| Formula | Symmetry | System | Method | Remark | Top optical phonon [cm-1] | lab value |
|---|---|---|---|---|---|---|
| Hf5Pt3 | P-4m2, tetragonal | uniaxially strained by +2% along [001] | PET-MAD-S 1.6 (machine-learned potential) | without LO-TO splitting | 227 | - |
| BeTe | P4/nmm, tetragonal | - | r2SCAN+D3(BJ) | without LO-TO splitting | 556 | BeTe (F-43m): highest zone-centre phonon 461 cm⁻¹ (film, Raman scattering) |
| BaMg2In2 | I4/mmm, tetragonal | cell parameters taken from BaMg2Au2 | PBEsol | without LO-TO splitting | 274 | - |
| CaAgBi | P6_3mc, hexagonal | - | LDA | without LO-TO splitting | 206 | - |
| AcHgO6I | P312, trigonal | (0001) in-plane biaxial strain of -3% | PBEsol | without LO-TO splitting | 701 | - |
| Zn2HfO4 | Pbam, orthorhombic | - | r2SCAN | without LO-TO splitting | 699 | - |
| MoN2F4 | P-1, triclinic | uniaxially strained by -0.8% along [100] | r2SCAN+rVV10 | without LO-TO splitting | 2417 | - |
| Zr2Se | P6_3/mmc, hexagonal | - | MACE-MPA-0 (machine-learned potential) | without LO-TO splitting | 196 | - |
| BaCa2Bi2 | P-3m1, trigonal | - | PET-MAD-S 1.6+D3(BJ) (machine-learned potential) | without LO-TO splitting | 176 | - |
| HfTi3Si2C6 | P3m1 | - | PBEsol | without LO-TO splitting | 790 | - |
| Ti2LiSb3 | P-4m2, tetragonal | - | PET-OMAD-S (machine-learned potential) | without LO-TO splitting | 410 | - |
| CaAl2Si2O8 | P-3, trigonal | - | HSE06 | without LO-TO splitting | 1187 | - |
| HfMoSn2S8 | C2/m, monoclinic | (010) in-plane biaxial strain of +0.75% | PBEsol | without LO-TO splitting | 335 | - |
| SiGe5 | P6_3mc, hexagonal | - | PBEsol | without LO-TO splitting | 384 | - |
| NaO | P-6m2 | - | PBEsol | without LO-TO splitting | 780 | NaO (P-62m): highest zone-centre phonon 794 cm⁻¹ (powder, Raman) |
| CaCuPtSi2 | I-4m2, tetragonal | (001) in-plane biaxial strain of -1.2% | HSE06 | without LO-TO splitting | 402 | - |